First-principles data

Within DFT-r2SCAN, MgZrPt<sub>2</sub> in Fm-3m is found to have a volume of 17.3 Å³/atom.
LaB<sub>2</sub>N<sub>3</sub> in P6<sub>3</sub>/mcm was studied in DFT-r2SCAN, where its volume equals 11.6 Å³/atom.
Within DFT-r2SCAN, chalcopyrite BeSiAs<sub>2</sub> is found to have a volume of 18.9 Å³/atom.
Within HSE06+D3, TlInI<sub>2</sub> in Fm-3m is found to have a volume of 35.1 Å³/atom.
InSnBr<sub>3</sub> in Cmcm was studied in r2SCAN+rVV10, where its volume equals 32.7 Å³/atom.
Within r2SCAN+rVV10, ZnGa2SiP4 in Pmc21 is found to have a volume of 19.4 Å³/atom.
Ti<sub>2</sub>FeRu in Fm-3m was studied in DFT-PBEsol, where its volume equals 13.3 Å³/atom.
Experimentally, Rb2LiVO4 (Cmc21) has a volume of 17.05 Å³/atom (diffraction). Rb<sub>2</sub>LiVO<sub>4</sub> in Pc was studied in r2SCAN+rVV10, where its volume equals 16.0 Å³/atom.